Computed values

Crystal & Symmetry & Case & Theory & Remark & Result & lab value \\
\hline
NiAs-type MoN & P63/mmc & +4.5% shear strain between [1-100] and [11-20] & DFT-LDA & - & calculated band gap 0.0 eV & unstrained MoN (phase not stated): band gap = 0 eV (a metal, no gap) \\
Li5SbO & F-43m, #216 & lattice fixed to that of Li5BiO & DFT (PBEsol) & - & electron effective mass 0.11 m_0 & - \\
In2CuO4 & Fd-3m, #227 & - & MACE-MPA-0 (machine-learned potential) & - & volume per atom 13 Å^3/atom & In2CuO4 (I4/mmm): volume = 13.51 Å³/atom (diffraction) \\
Sn4SSe7 & C2, #5 & - & SevenNet-l3i5 (machine-learned potential) & - & bulk modulus 12 GPa & - \\
ZnCs3Cl5 & I4/mcm, #140 & +0.5% uniaxial strain parallel to [100] & SevenNet-l3i5 (machine-learned potential) & - & strain energy Es 0.031 meV/atom; applied uniaxial stress (σ > 0 for tension) 0.053 GPa & - \\
wurtzite InN & P63mc & - & PW91 & without LO-TO splitting & highest phonon wavenumber at q = 0 (without LO–TO splitting) 528 cm⁻¹ & InN (F-43m): highest zone-centre phonon = 457 cm⁻¹ (film, Raman scattering) \\
NbWO4 & Cmmm, #65 & - & DFT (PBEsol) & - & bulk modulus 277 GPa & - \\
wurtzite ZnS & P63mc & -3.6% uniaxial strain along [11-20] & DFT (PBE) & - & direction-averaged hole mass mh (harmonic mean) 0.451 m_0 & unstrained ZnS (P63mc): hole mass = 1.4 m_e (along c, top) \\
rutile (TiO2) & - & +3.6% [110]/[001] shear strain & DFT (PBEsol) & without LO-TO splitting & highest phonon wavenumber at q = 0 (without LO–TO splitting) 797 cm⁻¹ & unstrained TiO2 (rutile, P42/mnm): highest zone-centre phonon = 826 cm⁻¹ (B2g, highest Raman-active mode) \\
GeSi11 & Cm, #8 & (001) in-plane biaxial strain of -1.6% & Tersoff (force field) & - & volume per atom 20 Å^3/atom & - \\
TiBaO3 & Amm2, #38 & - & rigid-ion Morse (force field) & doubtful & structural energy difference relative to the P4mm form -0.01 meV/atom & - \\
NbTaSiGe & Pmm2, #25 & under 1.5 GPa & DFT (PBE) & - & calculated band gap 0.0 eV & - \\
MoTaS3Se & P3m1, #156 & - & r2SCAN+rVV10 & doubtful: it includes the strain energy of another functional's geometry & formation enthalpy -1.0 eV per atom & - \\
TiZrPb2O6 & P4mm, #99 & - & HSE06 hybrid DFT & - & calculated minimum direct energy gap 3.374 eV & - \\
RuWN2 & P3m1, #156 & - & PET-OMat-S (machine-learned potential) & - & formation enthalpy 0.1 eV per atom & - \\
beta-tridymite SiO2 & P63/mmc & +1.5% shear strain between [0001] and [1-100] & DFT (PBE) & doubtful & direction-averaged hole mass mh (harmonic mean) 1.502 m_0 & - \\
zinc-blende GaSb & F-43m & - & DFT (PBE) & - & polycrystalline shear modulus in the Voigt-Reuss-Hill approximation 28.87 GPa; Young's modulus E in the Hill approximation 71.55 GPa; elastic stiffness coefficient c11 73.17 GPa; elastic stiffness coefficient c12 32.04 GPa; elastic stiffness coefficient c44 36.23 GPa; Poisson's ratio (Voigt–Reuss–Hill average) 0.239 & shear modulus = 34 GPa (polycrystal, 298 K), Young's modulus = 88 GPa (zincblende, isotropic polycrystal average), C11 = 88.38 GPa, C12 = 40.26 GPa (zincblende, 298 K), C44 = 44.4 GPa, Poisson's ratio = 0.31 (zincblende) \\
rhombohedral Al4C3 & R-3m, #166 & +1.2% uniaxial strain parallel to [1-100] & DFT (PBE) & - & c-axis length 25.09 Å; crystal density 2.911 g/cm^3; ⟨dNN⟩ 1.975 Å; shortest bond length from C to its first coordination sphere 1.928 Å; longest C bond length in the first coordination shell 2.210 Å; ⟨ε⊥⟩ -0.259 % & unstrained Al4C3 (D71, R-3m): density = 2.95 g/cm³; unstrained Al4C3 (D7_1 type, R-3m): a = 3.33, c = 24.98 Å \\
RbGeI3 & Pm-3m & - & PET-OMat-S (machine-learned potential) & - & volume per atom 43 Å^3/atom & volume = 43.07 Å³/atom (diffraction) \\
HfCdRb2Se4 & P-6m2, #187 & (0001) in-plane biaxial strain of +0.75% & optB88-vdW & doubtful & density of states within about 0.2 eV of the Fermi energy 0.579 states/eV per atom & - \\
Ta2Si4C5 & R-3m, #166 & - & r2SCAN meta-GGA & - & density of states within about 0.4 eV of the Fermi energy 0.167 states/eV per atom & - \\
InCuPt2 & P4/mmm, #123 & - & DFT (PBE) & - & calculated band gap 0.0 eV & - \\
InGaP2 & P3m1 & -2.25% biaxial strain in the (10-10) plane & DFT (PBEsol) & - & calculated band gap 0.7 eV & unstrained InGaP2 (phase not stated): band gap = 1.8 eV \\
HfCuN2 & P3m1, #156 & - & PET-MAD-S 1.6 (machine-learned potential) & - & volume per atom 12 Å^3/atom & - \\
IrOsS4 & P2/m, #10 & under 0.5 GPa & rVV10 & - & density of states within about 0.2 eV of the Fermi energy 0.898 states/eV per atom & - \\
Li2AgIn & F-43m & - & MACE-MPA-0 (machine-learned potential) & - & formation enthalpy -0.3 eV per atom & - \\
Mg2GeSiO6 & R3, #146 & - & DFT (PBEsol) & doubtful: it includes the strain energy of another functional's geometry & formation enthalpy -2.5 eV per atom & - \\
Ga3In4BN8 & Pm, #6 & - & mBJ & - & calculated band gap 1.3 eV & - \\
Ir2Mn3Cr3 & P-6m2, #187 & - & SevenNet-l3i5 (machine-learned potential) & - & bulk modulus 252 GPa & - \\
SnCO4 & I-4 & - & DFT (PBE) & - & polycrystalline shear modulus in the Voigt-Reuss-Hill approximation 17.11 GPa; Young's modulus E in the Hill approximation 44.80 GPa; elastic stiffness coefficient c11 77.87 GPa; elastic stiffness coefficient c12 12.61 GPa; elastic stiffness coefficient c13 33.29 GPa & - \\
GeSi5 & P3m1, #156 & under 4 GPa & DFT (PBE) & - & a-axis lattice constant 3.843 Å; c-axis length 18.79 Å; crystal density 2.945 g/cm^3; ⟨dNN⟩ 2.340 Å; shortest bond length from Ge to its first coordination sphere 2.365 Å; longest Ge bond length in the first coordination shell 2.386 Å & - \\
PbCsBrI2 perovskite & P4/mmm, #123 & - & PET-MAD-S 1.6 (machine-learned potential) & - & formation enthalpy -1.4 eV per atom & - \\